Simulation summary

When BC₂N (space group No. 17) (under biaxial strain of -1.6% in the (010) plane) is calculated with GGA-PBEsol, the a is 3.524 Å, the unit-cell edge length b is 3.651 Å, the lattice parameter c is 3.530 Å, the mass density is 3.571 g/cm3, the average nearest-neighbor distance is 1.533 Å and the smallest first-neighbour distance of nitrogen is 1.533 Å.
When Cd₄HfSnO₈ (space group No. 10) (under biaxial strain of +1% in the (010) plane) is calculated with GGA-PBE, the a is 5.667 Å, the unit-cell edge length b is 3.220 Å, the lattice parameter c is 10.40 Å, the mass density is 7.659 g/cm3, the average nearest-neighbor distance is 2.161 Å and the smallest first-neighbour distance of cadmium is 2.272 Å.
We ran PBE+D3(BJ) on BiSbS₂I₂ (space group No. 31) ([100] axis strained uniaxially by +1%) and found that its a is 4.142 Å, its unit-cell edge length b is 8.425 Å, its lattice parameter c is 10.13 Å, its mass density is 6.096 g/cm3, its average nearest-neighbor distance is 2.771 Å and its smallest first-neighbour distance of bismuth is 2.643 Å.
In the lab, LiInSe2 (Pna21) shows a = 7.204, b = 8.428, c = 6.805 Å (powder XRD, on the paper's own axes) and a density of 4.47 g/cm³ (orthorhombic). We ran r2SCAN meta-GGA on orthorhombic LISe and found that its a is 7.254 Å, its unit-cell edge length b is 8.472 Å, its lattice parameter c is 6.862 Å, its mass density is 4.406 g/cm3 and its average nearest-neighbor distance is 2.561 Å.
In experiments on unstrained Ti4AlN3 (P63/mmc), the density is 4.6 g/cm³ (ceramic). In experiments on unstrained Ti4AlN3 (hexagonal, P63/mmc), a = 2.99, c = 23.38 Å (298 K). We ran GGA-PBEsol on Ti₄AlN₃ (space group No. 194) (under biaxial strain of +2% in the (0001) plane) and found that its a is 3.023 Å, its lattice parameter c is 22.98 Å, its mass density is 4.754 g/cm3, its average nearest-neighbor distance is 2.181 Å, its smallest first-neighbour distance of titanium is 2.066 Å and its longest center-to-vertex distance in the Ti coordination polyhedron is 2.136 Å.
As measured, MoN (hexagonal) has a density of 9.2 g/cm³ (298 K). We ran r2SCAN meta-GGA on molybdenum mononitride (space group No. 194) and found that its a is 2.845 Å, its lattice parameter c is 11.39 Å, its mass density is 9.142 g/cm3 and its average nearest-neighbor distance is 2.156 Å.
We ran GGA-PBEsol on Sc₂V₂NiAg (space group No. 123) and found that its a is 2.967 Å, its lattice parameter c is 10.85 Å, its mass density is 6.232 g/cm3 and its average nearest-neighbor distance is 2.696 Å.
We ran GGA-PBEsol on SnSi₂ (space group No. 8) and found that its a is 15.19 Å, its unit-cell edge length b is 4.086 Å, its lattice parameter c is 9.785 Å, its mass density is 3.979 g/cm3, its average nearest-neighbor distance is 2.431 Å and its conventional unit cell angle β is 106.0 degrees.
We ran rev-vdW-DF2 on ordered W₀.₅Mo₀.₅Te₂ (space group No. 187) and found that its a is 3.535 Å, its lattice parameter c is 14.09 Å, its mass density is 8.607 g/cm3, its average nearest-neighbor distance is 2.734 Å, its smallest first-neighbour distance of tungsten is 2.737 Å and its longest center-to-vertex distance in the W coordination polyhedron is 2.737 Å.
We ran r2SCAN meta-GGA on PbSiGe2 (space group P-4m2) (+1% biaxial strain in the (001) plane) and found that its a is 4.196 Å, its lattice parameter c is 5.967 Å, its mass density is 6.015 g/cm3, its average nearest-neighbor distance is 2.524 Å, its smallest first-neighbour distance of germanium is 2.469 Å and its longest center-to-vertex distance in the Ge coordination polyhedron is 2.689 Å.
Measurements on Al (Fm-3m) find a = 4.04 Å and a density of 2.7 g/cm³ (cubic, 293 K). We ran GGA-PBE on Al (space group Fm-3m) and found that its a is 4.039 Å, its mass density is 2.719 g/cm3 and its average nearest-neighbor distance is 2.856 Å.
We ran r2SCAN meta-GGA on Cu₂AgSn (space group No. 225) and found that its a is 6.304 Å, its mass density is 9.375 g/cm3, its average nearest-neighbor distance is 2.730 Å, its smallest first-neighbour distance of copper is 2.730 Å and its longest center-to-vertex distance in the Cu coordination polyhedron is 2.730 Å.
We ran GGA-PBE on ordered PdNiGe₀.₅Si₁.₅ (space group No. 6) ([001] axis strained uniaxially by -1.5%) and found that its a is 5.482 Å, its unit-cell edge length b is 3.481 Å, its lattice parameter c is 5.874 Å, its mass density is 7.216 g/cm3, its average nearest-neighbor distance is 2.353 Å and its smallest first-neighbour distance of germanium is 2.416 Å.
When MnFe₃ (space group No. 12) is calculated with GGA-PBE, the a is 4.379 Å, the unit-cell edge length b is 2.453 Å, the lattice parameter c is 8.211 Å, the mass density is 8.457 g/cm3, the average nearest-neighbor distance is 2.431 Å and the conventional unit cell angle β is 97.79 degrees.
We ran GGA-PBE on WCrB₈ (space group No. 12) (under biaxial strain of +1.2% in the (001) plane) and found that its a is 7.564 Å, its unit-cell edge length b is 2.961 Å, its lattice parameter c is 7.408 Å, its mass density is 6.522 g/cm3, its average nearest-neighbor distance is 1.848 Å and its smallest first-neighbour distance of boron is 1.759 Å.
We ran GGA-PBEsol on Ruddlesden-Popper Sr₂ZrO₄ and found that its a is 4.102 Å, its lattice parameter c is 12.64 Å, its mass density is 5.162 g/cm3, its average nearest-neighbor distance is 2.154 Å, its smallest first-neighbour distance of strontium is 2.366 Å and its longest center-to-vertex distance in the Sr coordination polyhedron is 2.366 Å.
When Nb₆Zn₇ (space group No. 166) is calculated with DFT-LDA, the a is 4.972 Å, the lattice parameter c is 26.85 Å, the mass density is 8.797 g/cm3, the average nearest-neighbor distance is 2.556 Å, the smallest first-neighbour distance of zinc is 2.448 Å and the longest center-to-vertex distance in the Zn coordination polyhedron is 2.931 Å.
In the lab, unstrained Cu3Se2 (umangite, tetragonal, P-421m) shows a density of 6.604 g/cm³ (298 K, natural mineral). When Cu₃Se₂ (space group No. 35) (under biaxial strain of -2.4% in the (001) plane) is calculated with r2SCAN meta-GGA, the a is 8.744 Å, the unit-cell edge length b is 8.745 Å, the lattice parameter c is 4.460 Å, the mass density is 6.790 g/cm3, the average nearest-neighbor distance is 2.438 Å and the smallest first-neighbour distance of copper is 2.425 Å.
When ZrAl₂Sn (space group No. 25) ([100] axis strained uniaxially by +1%) is calculated with GGA-PBE, the a is 3.108 Å, the unit-cell edge length b is 5.069 Å, the lattice parameter c is 5.160 Å, the mass density is 5.391 g/cm3, the longest center-to-vertex distance in the Al coordination polyhedron is 3.110 Å and the ⟨ε_⊥⟩ is -0.237 %.
We ran GGA-PBE on SrCr2Ga2 (space group F222) and found that its a is 6.157 Å, its unit-cell edge length b is 10.77 Å and its lattice parameter c is 13.66 Å.
We ran PBE+D3(BJ) on Sn₃ZnO₄ (space group No. 25) and found that its a is 3.817 Å, its unit-cell edge length b is 7.773 Å, its lattice parameter c is 4.685 Å, its mass density is 5.800 g/cm3, its average nearest-neighbor distance is 2.124 Å and its smallest first-neighbour distance of oxygen is 1.998 Å.
We ran r2SCAN meta-GGA on a 2D sheet of aluminium monoselenide and found that its a is 3.764 Å, its unit-cell edge length b is 9.980 Å, its average nearest-neighbor distance is 2.452 Å, its geometric thickness (center to center of the outermost atoms) is 3.180 Å, its smallest first-neighbour distance of selenium is 2.452 Å and its longest center-to-vertex distance in the Se coordination polyhedron is 2.479 Å.
When HfSi₂O₆ (space group No. 21) is calculated with GGA-PBE, the a is 5.211 Å, the unit-cell edge length b is 9.892 Å, the lattice parameter c is 6.016 Å, the mass density is 3.541 g/cm3, the average nearest-neighbor distance is 1.664 Å and the smallest first-neighbour distance of silicon is 1.627 Å.
We ran GGA-PBEsol on Fe₉PtNi₂ (space group No. 123) (pressure: 10 GPa) and found that its a is 3.490 Å, its lattice parameter c is 10.32 Å, its mass density is 10.77 g/cm3, its average nearest-neighbor distance is 2.415 Å, its smallest first-neighbour distance of iron is 2.401 Å and its longest center-to-vertex distance in the Fe coordination polyhedron is 3.485 Å.
When HfW₂CN₂ (space group No. 156) (pressure: 6 GPa) is calculated with r2SCAN meta-GGA, the a is 3.048 Å, the lattice parameter c is 7.906 Å, the mass density is 15.30 g/cm3, the average nearest-neighbor distance is 2.160 Å, the smallest first-neighbour distance of hafnium is 2.203 Å and the longest center-to-vertex distance in the Hf coordination polyhedron is 2.225 Å.
We ran PBE+D3(BJ) on InSbSe₂Te (space group No. 160) and found that its a is 4.121 Å, its lattice parameter c is 28.05 Å, its mass density is 6.305 g/cm3, its average nearest-neighbor distance is 2.853 Å, its smallest first-neighbour distance of selenium is 2.811 Å and its longest center-to-vertex distance in the Se coordination polyhedron is 3.005 Å.
When CdSnO3 (R-3) is measured, a = 5.454, c = 14.968 Å (ilmenite). When CdSnO3 (perovskite type, Pnma) is measured, the density is 7.615 g/cm³ (X-ray cell volume). When rhombohedral cadmium metastannate is calculated with GGA-PBEsol, the a is 5.493 Å, the lattice parameter c is 14.99 Å, the mass density is 7.097 g/cm3, the average nearest-neighbor distance is 2.095 Å and the minimum pair distance r_min around Sn sites is 2.061 Å.
When SrGaSn (P63/mmc) is measured, a = 4.552, c = 18.664 Å (diffraction). We ran r2SCAN meta-GGA on SrGaSn (space group No. 194) and found that its a is 4.562 Å, its lattice parameter c is 18.93 Å, its mass density is 5.374 g/cm3 and its average nearest-neighbor distance is 2.937 Å.
When RuCoAl₂ (space group No. 123) ([110] axis strained uniaxially by -1%) is calculated with GGA-PBEsol, the a is 4.085 Å, the lattice parameter c is 2.958 Å, the mass density is 7.198 g/cm3, the average nearest-neighbor distance is 2.522 Å, the smallest first-neighbour distance of aluminum is 2.522 Å and the longest center-to-vertex distance in the Al coordination polyhedron is 2.522 Å.
In the lab, unstrained Sn4P3 (As3Sn4 type, R-3m) shows a density of 5.87 g/cm³ (X-ray diffraction). In the lab, unstrained Sn4P3 (R-3m) shows a = 3.971, c = 35.397 Å (single crystal, 295 K, single-crystal X-ray diffraction). When tetratin triphosphide (space group No. 166) ([112̄0] axis strained uniaxially by -0.75%) is calculated with GGA-PBE, the a is 4.013 Å, the lattice parameter c is 36.07 Å, the mass density is 5.652 g/cm3, the average nearest-neighbor distance is 2.731 Å, the smallest first-neighbour distance of tin is 2.684 Å and the longest center-to-vertex distance in the Sn coordination polyhedron is 2.978 Å.
When Ba3SnNb2O9 (space group P-3m1) is calculated with GGA-PBEsol, the a is 5.871 Å, the lattice parameter c is 7.635 Å, the mass density is 6.270 g/cm3 and the average nearest-neighbor distance is 2.162 Å.
Experimentally, MgI2 (P-3m1) has a = 4.148, c = 6.894 Å (hexagonal) and a density of 4.43 g/cm³ (hexagonal). When CdI2-type magnesium diiodide is calculated with PBE+D3(BJ), the a is 4.123 Å, the lattice parameter c is 6.829 Å, the mass density is 4.593 g/cm3 and the average nearest-neighbor distance is 2.912 Å.